DFT results

2H-WS2 (space group P63/mmc) by HSE06+D3 => lattice parameter a 3.144 Å, length of lattice vector c 12.58 Å, density ρ 7.646 g cm⁻³, nearest-neighbor distance averaged over all atoms 2.391 Å, shortest S–neighbor distance in the first coordination shell 2.391 Å, d_max from S to its first coordination shell 2.391 Å [lab value: a = 3.153, c = 12.323 Å (2H, X-ray diffraction), density 7.5 g/cm³ (C7)]